O4SeSiSm2 (space group #57) by r2SCAN meta-GGA → shear modulus of elasticity 63 GPa, elastic modulus 160 GPa
thallium manganese selenide (TlMn2Se4) (space group #10), (001) surface plane by r2SCAN meta-GGA → specific surface energy 0.1 J m-2
TiNi4P2 (space group P42/mnm), compare: elements by DFT-LDA → LDA equilibrium volume 11.09 Å³ per atom, E_form calculated within the LDA -0.811 eV/atom, maximum atomic moment m_max within the LDA 0.00 μ_B
olivine-type Mn2SiS4 (space group Pnma) by r2SCAN meta-GGA → maximum atomic magnetic moment μ_max 4.34 μ_B, spontaneous magnetization 0.00 T, energy of the lowest non-ferromagnetic order relative to the ferromagnetic state -65 meV per magnetic atom
Nb2VB6 (space group P6/mmm), (10-13) surface by r2SCAN+rVV10 → work function φ 4.5 eV
shandite Ni3S2Sn2 by r2SCAN meta-GGA → formation energy per atom -0.4 eV/atom
scandium aluminum nitride (Sc3AlN2) (space group #194) by r2SCAN meta-GGA → r2SCAN electron-phonon resistivity at room temperature in the lowest-resistivity direction, including any SOC correction 20.96 μΩ·cm
sodium manganese fluoride (NaMnF4) (space group #14) by HSE06 hybrid DFT → cell volume per atom 13 Å³ per atom; vs experiment: volume = 12.78 Å³/atom (diffraction)